Computed values

r²SCAN+D3 run on NaNH2 (Cmcm) finished: atomic volume = 8.7 Å³/atom [measured: NaNH2 (Fddd): volume 11.79 Å³/atom (diffraction)]
anisotropic Eliashberg theory in PBEsol run on orthorhombic In₂MgTe₃ (Immm) finished: Tc obtained by solving the anisotropic Eliashberg equations = 0.4 K
GGA-PBEsol run on Ta5Mo2Re (P4mm) finished: intrinsic resistivity at 300 K = 8.3 μΩ-cm
HSE run on Ga3O3(AsO4) (R3m) finished: E_form = -1.73 eV/atom
HSE run on PbSn2I6 (R-3m) finished: calculated bandgap energy = 2.45 eV
r²SCAN run on tetragonal BeP (I4/mmm) finished: mass density = 2.16 g/cc, energy relative to competing phases = 86 meV per atom, cohesive energy per atom = 3.86 eV/atom, DOS(EF) = 0.05 per eV per atom
a fit to the RPA's screening (on r²SCAN's bands) run on orthorhombic CaLiP (Pnma) finished: screening wavenumber = 1.22 Å⁻¹
r²SCAN run on tetragonal NiOPY (P4/nmm) finished: E_form = -2.13 eV/atom
r²SCAN run on rhombohedral Ca₃Hg₄Po (R3̄m) finished: E_form = -0.77 eV/atom
r²SCAN run on trigonal NiPtRa₂ (P3̄m1) finished: E_form = -0.30 eV/atom
r²SCAN run on hexagonal NSc₂Sn (P6₃/mmc) finished: Drude plasma frequency calculated with r2SCAN = 3.99 eV, r2SCAN resistivity of a square wire of width 8 nm at 300 K = 25.4 μΩ-cm, r2SCAN electron-phonon resistivity at 77 K in the Ziman approximation = 1.92 μΩ-cm, r2SCAN phonon-limited TCR at 300 K = 0.41 % per K, Drude mean free time of electrons at 300 K from the r2SCAN functional = 17.4 fs, r2SCAN electrical resistivity anisotropy ratio (max/min) = 4.38
r²SCAN run on monoclinic Br₅K₃NNa₃O₂ (Cm) finished: maximum phonon frequency ω_max at the Gamma point (no NAC) = 1356 cm-1, frequency ω of the phonon with the highest infrared intensity = 1276 cm-1, strength of the most intense infrared absorption line normalised to the summed strength of all lines = 48 %, integrated intensity of the strongest infrared band = 1055 km/mol per formula unit, ΣI_IR/V (all modes) = 5.86 km/mol per Å³